r2SCAN run on Rh2In3Sn (Fmm2) finished: average volume per atom = 19.8 Å3/atom
BLYP+D3 run on CaO (calcia), +2% biaxial strain parallel to (110) (remark: without LO-TO splitting) finished: highest-frequency Γ mode without LO–TO splitting = 280 cm^-1; vs lab value: unstrained CaO (Fm-3m): highest zone-centre phonon = 311 cm⁻¹
r2SCAN run on In4GeO8 (C2/m) (remark: without LO-TO splitting) finished: highest-frequency Γ mode without LO–TO splitting = 729 cm^-1
HSE06 run on Ag2SnSeTe2 (Cmc21) finished: ΔE_f = -0.24 eV per atom